Relaxed structures from a DFT study of Sb on Zn's site in ZnTe (F-43m)

They can include metastable forms, forms that only their symmetry keeps from distorting, and reference structures, such as a clean host or a free molecule. Many lattices were held, and may come from another functional.

A supercell with the defect (1 Sb, 32 Te and 31 Zn atoms, charge +1), relaxed in r2SCAN:
64
Lattice="0 12.228 0 -12.228 0 0 0 0 12.228" pbc="T T T"
Zn -3.123 3.119 0.037
Zn -12.226 6.111 0
Zn -6.114 6.111 0.001
Zn -9.101 9.097 0.036
Zn -6.113 12.224 0
Te -4.595 1.526 1.53
Te -7.623 4.603 1.537
Te -1.532 4.593 1.528
Te -10.699 7.631 1.529
Te -4.608 7.617 1.541
Te -7.633 10.693 1.529
Te -10.527 1.698 1.701
Te -1.705 10.522 1.701
Zn -3.127 0.034 3.126
Zn -6.113 3.06 3.062
Zn -0.041 3.121 3.122
Zn -9.167 6.113 3.061
Zn -3.065 6.106 3.066
Zn -12.193 9.102 3.123
Zn -6.119 9.16 3.066
Zn -9.105 12.185 3.122
Te -7.622 1.535 4.605
Te -1.531 1.526 4.594
Te -10.69 4.603 4.605
Te -4.588 4.581 4.587
Te -7.642 7.634 4.586
Te -1.54 7.618 4.607
Te -10.699 10.694 4.594
Te -4.608 10.684 4.609
Zn -9.166 3.059 6.114
Zn -3.062 3.061 6.111
Zn -12.226 6.112 6.113
Zn -6.113 6.109 6.114
Zn -9.163 9.16 6.108
Zn -3.064 9.16 6.119
Zn -12.227 12.225 6.113
Zn -6.114 12.226 6.114
Te -10.698 1.527 7.633
Te -4.607 1.537 7.621
Te -7.641 4.581 7.639
Te -1.539 4.606 7.62
Te -10.687 7.618 7.62
Te -4.586 7.635 7.641
Te -7.62 10.684 7.619
Te -1.53 10.695 7.632
Zn -9.103 0.033 9.101
Zn -12.191 3.123 9.102
Zn -0.038 9.101 9.101
Zn -3.125 12.186 9.102
Zn -6.116 3.061 9.165
Zn -9.162 6.106 9.161
Zn -3.061 6.114 9.166
Zn -6.109 9.161 9.162
Te -1.702 1.699 10.523
Te -10.525 10.521 10.525
Te -7.632 1.525 10.697
Te -10.697 4.592 10.697
Te -4.606 4.604 10.689
Te -7.619 7.616 10.686
Te -1.528 7.63 10.698
Te -4.595 10.694 10.697
Zn -9.104 3.119 12.187
Zn -3.126 9.097 12.189
Sb -0.001 12.224 12.227

A supercell with the defect (1 Sb, 108 Te and 107 Zn atoms, charge +1), relaxed in r2SCAN:
216
Lattice="0 18.342 0 -18.342 0 0 0 0 18.342" pbc="T T T"
Zn -12.207 0 0
Zn -6.136 0 0
Sb 0 0 0
Zn -9.171 3.061 0
Zn -3.137 3.136 0.039
Zn -6.141 6.141 0.005
Zn 0 6.135 0
Zn -15.281 9.171 0
Zn -9.171 9.171 0
Zn -3.062 9.171 0
Zn -12.201 12.201 0.005
Zn 0 12.206 0
Zn -15.206 15.205 0.039
Zn -9.171 15.28 0
Te -10.695 1.531 1.531
Te -4.601 1.531 1.531
Te -13.72 4.622 1.539
Te -7.646 4.59 1.529
Te -1.531 4.601 1.531
Te -16.811 7.647 1.531
Te -4.589 7.646 1.529
Te -10.689 7.653 1.535
Te -13.752 10.696 1.529
Te -7.652 10.69 1.535
Te -1.531 10.696 1.531
Te -16.811 13.741 1.531
Te -4.622 13.72 1.539
Te -10.695 13.753 1.529
Te -13.741 16.811 1.531
Te -7.646 16.811 1.531
Te -16.634 1.708 1.707
Te -1.707 16.635 1.707
Zn -9.171 0 3.062
Zn -3.137 0.039 3.137
Zn -12.212 3.063 3.064
Zn -6.127 3.067 3.068
Zn -0.039 3.136 3.137
Zn -15.279 6.13 3.064
Zn -9.169 6.117 3.062
Zn -3.068 6.127 3.068
Zn -12.225 9.173 3.062
Zn -6.118 9.169 3.062
Zn 0 9.171 3.062
Zn -15.275 12.214 3.068
Zn -9.173 12.224 3.062
Zn -3.064 12.212 3.064
Zn -18.303 15.205 3.137
Zn -12.215 15.274 3.068
Zn -6.13 15.278 3.064
Zn -15.206 18.303 3.137
Te -13.72 1.539 4.622
Te -7.646 1.53 4.589
Te -1.531 1.531 4.601
Te -16.802 4.622 4.622
Te -10.694 4.591 4.591
Te -4.587 4.587 4.587
Te -13.751 7.648 4.591
Te -7.642 7.643 4.588
Te -1.529 7.646 4.589
Te -16.812 10.696 4.589
Te -10.699 10.7 4.588
Te -4.591 10.694 4.591
Te -1.539 13.72 4.622
Te -13.755 13.755 4.587
Te -7.648 13.751 4.591
Te -16.811 16.811 4.601
Te -10.695 16.813 4.589
Te -4.622 16.803 4.622
Zn -6.141 0.005 6.141
Zn 0 0 6.136
Zn -15.279 3.063 6.13
Zn -9.169 3.061 6.118
Zn -3.068 3.067 6.127
Zn -12.224 6.118 6.118
Zn -6.117 6.116 6.117
Zn -0.005 6.141 6.141
Zn -15.281 9.173 6.118
Zn -9.171 9.171 6.116
Zn -3.062 9.169 6.118
Zn -18.337 12.201 6.141
Zn -12.226 12.225 6.117
Zn -6.118 12.224 6.118
Zn -15.275 15.274 6.127
Zn -9.173 15.28 6.118
Zn -3.064 15.278 6.13
Zn -12.201 18.337 6.141
Te -16.811 1.531 7.646
Te -4.589 1.53 7.646
Te -13.751 4.591 7.648
Te -7.642 4.589 7.642
Te -1.529 4.59 7.646
Te -10.698 7.644 7.644
Te -4.588 7.643 7.642
Te -13.753 10.7 7.642
Te -7.644 10.698 7.644
Te -16.812 13.753 7.646
Te -10.699 13.754 7.642
Te -4.591 13.751 7.648
Te -13.752 16.813 7.646
Te -1.531 16.811 7.646
Te -10.689 1.536 7.652
Te -16.806 7.653 7.652
Te -1.535 10.69 7.652
Te -7.652 16.807 7.652
Zn -15.281 0 9.171
Zn -9.171 0 9.171
Zn -3.062 0 9.171
Zn -12.225 3.061 9.173
Zn -6.118 3.061 9.169
Zn 0 3.061 9.171
Zn -15.281 6.117 9.173
Zn -9.171 6.116 9.171
Zn -3.062 6.117 9.169
Zn -12.226 9.171 9.171
Zn -6.116 9.171 9.171
Zn 0 9.171 9.171
Zn -15.281 12.224 9.169
Zn -9.171 12.226 9.171
Zn -3.062 12.224 9.173
Zn -12.225 15.28 9.169
Zn -6.118 15.28 9.173
Zn 0 15.28 9.171
Te -13.752 1.53 10.695
Te -7.652 1.536 10.689
Te -1.531 1.531 10.695
Te -16.812 4.59 10.695
Te -10.699 4.589 10.699
Te -4.591 4.591 10.694
Te -13.753 7.643 10.699
Te -7.644 7.644 10.698
Te -1.535 7.653 10.689
Te -16.806 10.69 10.689
Te -10.698 10.698 10.698
Te -4.588 10.7 10.699
Te -13.751 13.751 10.694
Te -7.642 13.754 10.699
Te -1.529 13.753 10.695
Te -16.811 16.811 10.695
Te -10.689 16.807 10.689
Te -4.589 16.813 10.695
Zn -12.201 0.005 12.201
Zn 0 0 12.207
Zn -15.275 3.067 12.215
Zn -9.173 3.061 12.225
Zn -3.064 3.063 12.212
Zn -18.337 6.141 12.201
Zn -12.226 6.116 12.226
Zn -6.118 6.118 12.224
Zn -15.281 9.169 12.225
Zn -9.171 9.171 12.226
Zn -3.062 9.173 12.225
Zn -12.224 12.224 12.224
Zn -6.117 12.225 12.226
Zn -0.005 12.201 12.201
Zn -15.279 15.278 12.212
Zn -9.169 15.28 12.225
Zn -3.068 15.274 12.215
Zn -6.141 18.337 12.201
Te -16.811 1.531 13.741
Te -4.622 1.539 13.72
Te -1.539 4.622 13.72
Te -16.802 13.72 13.72
Te -13.72 16.803 13.72
Te -1.531 16.811 13.741
Te -10.695 1.53 13.752
Te -13.755 4.587 13.755
Te -7.648 4.591 13.751
Te -16.812 7.646 13.752
Te -10.699 7.643 13.753
Te -4.591 7.648 13.751
Te -13.751 10.694 13.751
Te -7.642 10.7 13.753
Te -1.529 10.696 13.752
Te -10.694 13.751 13.751
Te -4.587 13.755 13.755
Te -7.646 16.813 13.752
Zn -15.206 0.039 15.206
Zn -18.303 3.136 15.206
Zn -0.039 15.205 15.206
Zn -3.137 18.303 15.206
Zn -9.171 0 15.281
Zn -12.215 3.067 15.275
Zn -6.13 3.063 15.279
Zn -15.275 6.127 15.275
Zn -9.173 6.117 15.281
Zn -3.064 6.13 15.279
Zn -12.225 9.169 15.281
Zn -6.118 9.173 15.281
Zn 0 9.171 15.281
Zn -15.279 12.212 15.279
Zn -9.169 12.224 15.281
Zn -3.068 12.214 15.275
Zn -12.212 15.278 15.279
Zn -6.127 15.274 15.275
Te -1.707 1.708 16.634
Te -16.634 16.635 16.634
Te -13.741 1.531 16.811
Te -7.646 1.531 16.811
Te -16.811 4.601 16.811
Te -10.695 4.59 16.812
Te -4.622 4.622 16.802
Te -13.752 7.646 16.812
Te -1.531 7.647 16.811
Te -7.652 7.653 16.806
Te -16.811 10.696 16.811
Te -10.689 10.69 16.806
Te -4.589 10.696 16.812
Te -13.72 13.72 16.802
Te -1.531 13.741 16.811
Te -7.646 13.753 16.812
Te -10.695 16.811 16.811
Te -4.601 16.811 16.811
Zn -15.206 3.136 18.303
Zn -12.201 6.141 18.337
Zn -6.141 12.201 18.337
Zn -3.137 15.205 18.303

A supercell with the defect (1 Sb, 32 Te and 31 Zn atoms, charge +1), relaxed in HSE06 with r2SCAN's correction to the forces for the k-mesh:
64
Lattice="0 12.2754 0 -12.2754 0 0 0 0 12.2754" pbc="T T T"
Zn -3.137 3.134 0.041
Zn -6.139 6.136 0.002
Zn -0.002 6.136 0.002
Zn -9.142 9.139 0.041
Zn -6.139 12.274 0.002
Sb -0.002 12.274 0.002
Te -4.612 1.538 1.535
Te -7.651 4.624 1.544
Te -1.535 4.615 1.535
Te -10.738 7.664 1.535
Te -4.621 7.654 1.544
Te -7.661 10.741 1.535
Te -10.581 1.694 1.691
Te -1.691 10.584 1.691
Zn -3.137 0.038 3.137
Zn -6.136 3.074 3.078
Zn -0.041 3.134 3.137
Zn -9.201 6.139 3.078
Zn -3.078 6.133 3.078
Zn -12.237 9.139 3.137
Zn -6.142 9.198 3.078
Zn -9.142 12.234 3.137
Te -7.651 1.547 4.621
Te -1.535 1.538 4.612
Te -10.728 4.624 4.621
Te -4.603 4.607 4.603
Te -7.669 7.672 4.603
Te -1.544 7.654 4.621
Te -10.738 10.741 4.612
Te -4.621 10.731 4.621
Zn -9.201 3.074 6.142
Zn -3.078 3.074 6.136
Zn -6.139 6.136 6.139
Zn -0.002 6.136 6.139
Zn -9.201 9.198 6.136
Zn -3.078 9.198 6.142
Zn -6.139 12.274 6.139
Zn -0.002 12.274 6.139
Te -10.738 1.538 7.661
Te -4.621 1.547 7.651
Te -7.669 4.607 7.669
Te -1.544 4.624 7.651
Te -10.728 7.654 7.651
Te -4.603 7.672 7.669
Te -7.651 10.731 7.651
Te -1.535 10.741 7.661
Zn -9.142 0.038 9.142
Zn -12.237 3.134 9.142
Zn -0.041 9.139 9.142
Zn -3.137 12.234 9.142
Zn -6.142 3.074 9.201
Zn -9.201 6.133 9.201
Zn -3.078 6.139 9.201
Zn -6.136 9.198 9.201
Te -1.691 1.694 10.581
Te -10.581 10.584 10.581
Te -7.661 1.538 10.738
Te -10.738 4.615 10.738
Te -4.621 4.624 10.728
Te -7.651 7.654 10.728
Te -1.535 7.664 10.738
Te -4.612 10.741 10.738
Zn -9.142 3.134 12.237
Zn -3.137 9.139 12.237

A supercell with the defect (1 Sb, 32 Te and 31 Zn atoms, charge +1), relaxed in PBEsol with r2SCAN's correction to the forces for the k-mesh:
64
Lattice="0 12.1413 0 -12.1413 0 0 0 0 12.1413" pbc="T T T"
Zn -3.103 3.099 0.043
Zn -6.073 6.069 0.002
Zn -0.002 6.069 0.002
Zn -9.042 9.039 0.043
Zn -6.073 12.139 0.002
Sb -0.002 12.139 0.002
Te -4.563 1.522 1.518
Te -7.566 4.575 1.527
Te -1.518 4.567 1.518
Te -10.62 7.579 1.518
Te -4.572 7.57 1.527
Te -7.575 10.623 1.518
Te -10.444 1.697 1.694
Te -1.694 10.448 1.694
Zn -6.071 3.041 3.044
Zn -9.101 6.07 3.044
Zn -3.044 6.067 3.044
Zn -6.074 9.097 3.044
Zn -3.103 0.039 3.103
Zn -0.043 3.099 3.103
Zn -12.102 9.039 3.103
Zn -9.042 12.099 3.103
Te -7.566 1.53 4.572
Te -1.518 1.522 4.563
Te -10.611 4.575 4.572
Te -4.553 4.557 4.553
Te -7.585 7.588 4.553
Te -1.527 7.57 4.572
Te -10.62 10.623 4.563
Te -4.572 10.615 4.572
Zn -9.101 3.041 6.074
Zn -3.044 3.041 6.071
Zn -6.073 6.069 6.073
Zn -0.002 6.069 6.073
Zn -9.101 9.097 6.071
Zn -3.044 9.097 6.074
Zn -6.073 12.139 6.073
Zn -0.002 12.139 6.073
Te -10.62 1.522 7.575
Te -4.572 1.53 7.566
Te -7.585 4.557 7.585
Te -1.527 4.575 7.566
Te -10.611 7.57 7.566
Te -4.553 7.588 7.585
Te -7.566 10.615 7.566
Te -1.518 10.623 7.575
Zn -9.042 0.039 9.042
Zn -12.102 3.099 9.042
Zn -0.043 9.039 9.042
Zn -3.103 12.099 9.042
Zn -6.074 3.041 9.101
Zn -9.101 6.067 9.101
Zn -3.044 6.07 9.101
Zn -6.071 9.097 9.101
Te -1.694 1.697 10.444
Te -10.444 10.448 10.444
Te -7.575 1.522 10.62
Te -10.62 4.567 10.62
Te -4.572 4.575 10.611
Te -7.566 7.57 10.611
Te -1.518 7.579 10.62
Te -4.563 10.623 10.62
Zn -9.042 3.099 12.102
Zn -3.103 9.039 12.102
